Simulation summary

Task: estimate the PBE0 result for rhombohedral Bi₂Se₂Te in R3m, #160 (+2% (0001) biaxial strain).
Answer: calculated smallest direct gap 1.157 eV
In experiments on unstrained Bi2Se2Te (alloy, R-3m), the band gap is 0.25 eV (ARPES at 10-80 K).

Q: What does MS-B86bl give for hexagonal FeZn₂Al₃Ga₃ in P-62m, #189?
A: The density of states within about 0.2 eV of the Fermi level is 0.448 states/eV per atom.